DFT results

Compound; Space group; experimental value; Theory; Computed energy band gap [eV]
Ni3TeO6; R3; optical gap = 2.6 eV (roughly, the onset of strong interband transitions, at 4.2 and 300 K, from optical transmittance, on a single crystal); revPBE; 0.41